Computed values

| Compound | Space group | Case | Method | Remark | Volume [Å³/atom] | experiment |
|---|---|---|---|---|---|---|
| AgHg₂InSe₄ | I4̄2m, #121 | - | r2SCAN+SOC | - | 28.6 | - |
| ordered Zn₂Sn₀.₇₅Ge₀.₂₅O₄ | Cm, #8 | - | r2SCAN meta-GGA | - | 11.4 | - |
| BiAsSe₂Te | P2₁/m, #11 | under 3 GPa pressure | r2SCAN+D3(BJ) | - | 26.1 | - |
| delta-TiN | - | (111) plane strained biaxially by +2.4% | DFT-LDA | - | 9.4 | unstrained TiN (Fm-3m): volume = 9.51 Å³/atom (diffraction) |
| B8 MgTe | - | (0001) plane strained biaxially by +0.5% | PET-MAD-S 1.6 (machine-learned potential) | - | 26.5 | unstrained MgTe (P63mc): volume = 32.42 Å³/atom (diffraction) |
| Cs₂CaZnAs₂ | P4̄m2, #115 | - | r2SCAN meta-GGA | - | 32.4 | - |
| Cr3Si | Pm-3n | -3% biaxial strain in the (111) plane | BLYP | - | 11.6 | unstrained Cr3Si (Pm-3n): volume = 11.81 Å³/atom (diffraction) |
| CsRbAuBi | Ama2, #40 | - | DFT-LDA | - | 38.2 | - |
| Sc₆Sn₂O | Fm3̄m, #225 | - | DFT-LDA | - | 18.6 | - |
| NbRu | Cmmm, #65 | - | r2SCAN+SOC | - | 15.8 | NbRu (P4/mmm): volume = 15.21 Å³/atom (diffraction) |
| Sr6ZrSe8 | Fm-3m | - | r2SCAN meta-GGA | - | 31.7 | - |
| Be₆S₅O | P31m, #157 | - | mBEEF | - | 12.9 | - |
| RaAlO₆I | P312, #149 | - | PET-MAD-S 1.6 (machine-learned potential) | - | 14.9 | - |
| Al₃N₂P | Imm2, #44 | (001) plane strained biaxially by +0.8% | PET-OMat-S (machine-learned potential) | - | 13.4 | - |
| Al₂Se₅ | C2/m, #12 | uniaxial [010] strain of -1% | SevenNet-0+D3(BJ) (machine-learned potential) | - | 24.7 | - |
| KAgCu₂Br₄ | I222, #23 | - | PET-OMat-S (machine-learned potential) | - | 30.6 | - |
| Ca2PbBr6 | C2/m | - | r2SCAN+rVV10 | - | 33.3 | - |
| ζ′-Au₅Sn | - | under 15 GPa pressure | HSE06 hybrid DFT | - | 16.8 | Au5Sn (R32) at ambient pressure: volume = 17.88 Å³/atom (diffraction) |
| MoSi2-type Au₂Al | I4/mmm, #139 | (001) plane strained biaxially by -0.5% | DFT-LDA | - | 15.8 | - |
| Sc2PdAuAg2 | Amm2 | - | BEEF-vdW | - | 18.9 | - |
| Sr5Se4Te | Immm | +2.4% uniaxial strain along [001] | optB88-vdW | - | 32.4 | - |
| ordered Ta₂Mo₀.₅W₂.₅ | P4/mmm, #123 | - | r2SCAN meta-GGA | - | 16.6 | - |
| TaPt₃ | Pm3̄m, #221 | - | DFT-LDA | - | 15.2 | TaPt3 (Pmmn): volume = 15.39 Å³/atom (diffraction) |
| AgSc₄Zr | P4/mmm, #123 | - | MACE-MPA-0 (machine-learned potential) | - | 23.2 | - |
| CoFeSb | P4/nmm, #129 | - | r2SCAN+rVV10 | - | 15.6 | - |
| CaZrIr₂Al | I4̄m2, #119 | - | WC | - | 19.9 | - |
| ordered W₀.₅Mo₀.₅Ru | Pmmm, #47 | - | HISS | - | 14.3 | - |
| CaMg₂Al₂Se₆ | P1, #1 | - | optPBE-vdW | - | 28.6 | - |
| BaPdCdGa | R3m, #160 | uniaxial [0001] strain of +2% | vdW-DF3-opt2 | - | 26.2 | - |
| Ru7Cu | Fm-3m | - | WC | - | 13.3 | - |
| CaSc2Ir3 | P4/mmm | - | HSE12s | - | 17.4 | - |
| PdNi₄ | I4/m, #87 | - | HSE06 hybrid DFT | doubtful: it relaxed to a cell whose proportions differ from the given one's by over 8% | 12.3 | - |